In the lab, unstrained PbSe (Fm-3m) shows a volume of 28.45 Å³/atom (120 K, diffraction). GFN1-xTB (tight binding) gives rocksalt lead(II) selenide (biaxially strained by -0.8% in the (001) plane) a V/N of 25.6 Å³/atom.

Experiment gives unstrained Ga (Cmce) a band gap of 0 eV (a metal, no gap). LDA predicts that elemental gallium (Ga) (Cmce) (shear strain of +3.6% between the [010] and [001] directions) has a theoretical electronic band gap of 0.00 eV.

PBEsol predicts that TiAgCuRu (P4mm) has a (ρλ)_avg over directions of 21.30 10⁻¹⁶ Ω m², a bulk resistivity × MFP, basal plane of 22.35 10⁻¹⁶ Ω m², a ρ0λ along c of 19.46 10⁻¹⁶ Ω m², a Poisson's ratio (Voigt–Reuss–Hill average) of 0.336, a longitudinal wave velocity of the polycrystalline aggregate of 5.221 km/s and an isotropic aggregate VS of 2.595 km/s.

r2SCAN gives fluorite-type PtSn2 (Fm-3m) (+3% uniaxial strain along [111]) a bulk resistivity × MFP, basal plane of 14.69 10⁻¹⁶ Ω m², a ρ0λ along c of 13.77 10⁻¹⁶ Ω m², a strain energy per atom of 3.858 meV per atom and a uniaxial tensile stress (negative in compression) of 2.005 GPa.

PBEsol gives K2CuBr4 (P4/mmm) (remark: doubtful) a net magnetic moment μ of 0.08 Bohr magnetons per atom.

PBE0 gives indium monoiodide (InI) (Cmcm) a theoretical direct gap Eg,dir of 2.023 eV.

PBEsol predicts that sodium azide (NaN3) (R-3m) (uniaxial [11-20] strain of +2%) (remark: without LO-TO splitting) has a highest Γ-point phonon frequency of 2246 cm^-1.

PET-OMAD-S (machine-learned potential) predicts that ScPb3S4 (Pm-3m) has a V/N of 23.7 Å³/atom.

When BN (F-43m) is measured, the band gap is 6.4 eV (zincblende, 300 K, indirect). HSE06@PBE predicts that c-boron nitride has a theoretical electronic band gap of 5.87 eV.

r2SCAN predicts that ordered Ga0.5Al0.5N (R3m) (biaxially strained by +1.6% in the (0001) plane) has a V/N of 11.2 Å³/atom.

PET-OMAD-S (machine-learned potential) predicts that lanthanum scandium oxide (LaScO3) (P-6m2) (remark: without LO-TO splitting) has a highest Γ-point phonon frequency of 648 cm^-1.

As measured, NbGa3 (I4/mmm) has a volume of 15.69 Å³/atom (diffraction). PBE+rVV10L predicts that NbGa3 (I4/mmm) has a V/N of 15.9 Å³/atom.

r2SCAN gives alpha-diplatinum silicide (pressurized to 6 GPa) a bulk resistivity × MFP, basal plane of 17.18 10⁻¹⁶ Ω m² and a ρ0λ along c of 6.163 10⁻¹⁶ Ω m².

Experimentally, FeS2 (Pa-3) has a density of 5.0116 g/cm³ (pyrite, 300 K) and a = 5.418 Å (pyrite). PBEsol gives pyrite iron disulphide a density ρ of 5.266 g/cc, a mean distance to the closest neighbouring atom of 2.192 Å, a lattice constant a of 5.329 Å and a ⟨dNN⟩ (Fe site, 6-fold coordination) of 2.222 Å.

r2SCAN gives B2AsSb (R3m) (+3% uniaxial strain along [0001], other dimensions held) a theoretical direct gap Eg,dir of 1.609 eV.

As measured, CdPdF6 (R-3) has a density of 5.07 g/cm³ (LiSbF6 type, direct density measurement) and a = 5.08 Å (powder). PBEsol predicts that CdPdF6 (R-3) has a density ρ of 5.072 g/cc and a lattice constant a of 5.118 Å.

PBEsol gives cubic lithium sulphide a theoretical electronic band gap of 3.20 eV.

MACE-MPA-0 (machine-learned potential) predicts that ordered Sc0.5In0.5N (P-4m2) has a Hill-averaged shear modulus GH of 41.77 GPa, an E_VRH of 112.2 GPa, a c11 of 201.7 GPa, a c12 of 63.39 GPa, a c13 of 96.20 GPa and a c33 of 154.5 GPa.

PBEsol gives magnesia (MgO) (Fm-3m) (+2% (111) biaxial strain, out-of-plane dimension fixed) a mean distance to the closest neighbouring atom of 2.133 Å, a shortest O–X distance (X in the first shell) of 2.133 Å and a longest center-to-vertex distance in the O coordination polyhedron of 2.133 Å.

PET-OMAD-S (machine-learned potential) predicts that YSc3Ni4Bi4 (P-43m) has a Hill-averaged shear modulus GH of 56.32 GPa, an E_VRH of 140.8 GPa, a max. Γ phonon freq. (computed cell) of 222.8 cm^-1, a mixing energy relative to YNiBi and ScNiBi in the F-43m structure of 11.22 meV per atom, a Poisson's ratio (Voigt–Reuss–Hill average) of 0.250 and a longitudinal wave velocity of the polycrystalline aggregate of 4.357 km/s.

r2SCAN gives Y2B (R-3m) (in the unit cell of Y2C) a mean distance to the closest neighbouring atom of 2.570 Å and a ⟨dNN⟩ (B site, 6-fold coordination) of 2.570 Å.

PBEsol gives TaAl (P4/mmm) a bulk resistivity × MFP, basal plane of 15.84 10⁻¹⁶ Ω m² and a ρ0λ along c of 8.919 10⁻¹⁶ Ω m².

GW (G0W0@PBE) gives BeCdSSe (P3m1) (biaxially strained by -2.25% in the (0001) plane) a theoretical electronic band gap of 1.69 eV.

PET-OMAD-S (machine-learned potential) predicts that nickeline (nickel monoarsenide) (pressurized to 8 GPa) has a c44 of 69.25 GPa, a Poisson's ratio (Voigt–Reuss–Hill average) of 0.375, a longitudinal wave velocity of the polycrystalline aggregate of 5.421 km/s, an isotropic aggregate VS of 2.427 km/s and a θD from the mean sound velocity of 344.2 K.

r2SCAN gives alpha-caesium bifluoride (I4/mcm) a reciprocal of the direction-averaged inverse hole effective mass of 2.745 m_0.

PBE0@PBE predicts that CdPtF6 (R-3) has a theoretical direct gap Eg,dir of 5.144 eV.

PBEsol gives ZrTi2C3 (P-3m1) an ab-plane electron-phonon resistivity at 300 K of 15.59 μΩ cm, a phonon-limited resistivity along the c axis at 300 K of 13.70 μΩ cm, a λe-ph of 0.199 and an electronic mean free path ℓ at 300 K of 19.66 nm.

When unstrained ZnF2 (P42/mnm) is measured, the band gap is 7.0 eV. LDA+U gives rutile ZnF2 (P42/mnm) (+3% biaxial strain in the (001) plane, other dimensions held) a theoretical electronic band gap of 3.92 eV.

Measurements on K3AuO (Pm-3m) at ambient pressure find a volume of 28.78 Å³/atom (diffraction). r2SCAN gives cubic antiperovskite potassium auride oxide (pressurized to 1.5 GPa) a V/N of 26.9 Å³/atom.

In the lab, VFeSb (F-43m) shows a = 5.826 Å (polycrystal, 300 K, powder XRD). PBEsol predicts that VFeSb (F-43m) has a density ρ of 8.102 g/cc, a mean distance to the closest neighbouring atom of 2.478 Å, a lattice constant a of 5.722 Å and a ⟨dNN⟩ (V site, 4-fold coordination) of 2.478 Å.

PBEsol gives hexagonal titanium diboride a density of electronic states g(E) within roughly 0.2 eV on either side of the Fermi level of 0.126 states/eV per atom, a Drude plasma energy ħω_p averaged over directions of 3.625 eV, an in-plane Drude plasma frequency of 3.720 eV, a Drude ħω_p (c-axis component) of 3.428 eV, a (ρλ)_avg over directions of 22.51 10⁻¹⁶ Ω m² and a bulk resistivity × MFP, basal plane of 20.85 10⁻¹⁶ Ω m².

PBE predicts that GaInBP3 (P3m1) has a theoretical electronic band gap of 0.24 eV.